Task: estimate the MACE-MPA-0 (machine-learned potential) result for CoCuSn (P6₃/mmc).
Answer: elastic modulus C44 27.81 GPa

Q: What does DFT-PBE give for Pt?
A: The bulk modulus K is 247 GPa.
Experiment gives it a bulk modulus of 278 GPa (compressibility).

Task: estimate the DFT-r2SCAN result for gamma-LiAlO₂ (+0.8% (001) biaxial strain).
Answer: calculated minimum direct energy gap 5.403 eV

Task: estimate the CHGNet 0.3.0 (machine-learned potential) result for Co₂RuO₄ (Imma) (under uniaxial strain of -2% in the [010] direction).
Answer: strain energy 1.222 meV per atom and axial stress under uniaxial loading (tensile positive) -1.739 GPa

Task: estimate the DFT-HSE06 result for inverse perovskite Ca₃SnO (same cell size and shape as Ca₃PbO).
Answer: calculated minimum direct energy gap 0.463 eV

Task: estimate the r²SCAN+D3(BJ) result for InGa₃S₄ (P3m1).
Answer: m_h* (harmonic average over directions) 0.409 m0

Task: estimate the DFT-PBEsol result for InGa₃O₆ (R3) (under uniaxial strain of +0.75% in the [0001] direction).
Answer: unit cell dimension a 5.122 Å, cell parameter along the c axis 13.78 Å, volumetric mass density 6.683 g/cm^3, ⟨d_NN⟩ 1.957 Å, distance from indium to the closest atom in its first coordination shell 2.084 Å and largest In–ligand distance in the first coordination shell 2.261 Å

Q: What does MACE-MPA-0 (machine-learned potential) give for PtTa4C4Sn (P3m1)?
A: The lowest q = 0 optical phonon frequency ν_opt (minus sign if imaginary) is 28.71 cm^-1.

Q: What does PBEsol0 give for HfSnO₄ (Pmma) (under biaxial strain of -4.5% in the (100) plane, other dimensions fixed)?
A: The calculated minimum direct energy gap is 5.986 eV.

Q: What does DFT-PBE give for CoAg₂Al₃ (P3m1)?
A: The N(E) within ~0.2 eV of E_F is 0.531 states/eV per atom, the spin polarisation in the vicinity of the Fermi level is -17.35 % and the largest single-site spin moment (m_max) is 0.540 μB.

Task: estimate the DFT-r2SCAN result for Ge3SnO8 (C2/m).
Answer: unit cell dimension a 8.954 Å, cell parameter along the b axis 5.940 Å, cell parameter along the c axis 4.515 Å, volumetric mass density 6.426 g/cm^3, ⟨d_NN⟩ 1.903 Å and β (conventional cell) 90.81 degrees

Q: What does DFT-PBE give for rock-salt ZnO (Fm3̄m)?
A: The bulk modulus K is 164 GPa.
In the lab, it shows a bulk modulus of 202.5 GPa (powder, 300 K, high-pressure X-ray diffraction).